Simulation summary

B3LYP run on Sr2PbO4 (Cmce) finished: calculated band gap = 2.96 eV; vs measured: Sr2PbO4 (Pbam): optical gap 1.75 eV (roughly, at room temperature, by diffuse reflectance, on a powder)
r2SCAN meta-GGA run on FeNiP (P-62m) (remark: without LO-TO splitting) finished: highest zone-center phonon frequency = 408 cm-1
AM05+SOC run on Hf5FeS6 (P-31m, #162) (remark: not the ground state; doubtful: it includes the strain energy of another functional's geometry) finished: energy of mixing from HfS and FeS in the P63/mmc structure = 54.83 meV/atom
vdW-DF-cx run on antifluorite magnesium methanide, +1.5% biaxial strain in the (001) plane finished: calculated smallest direct gap = 1.060 eV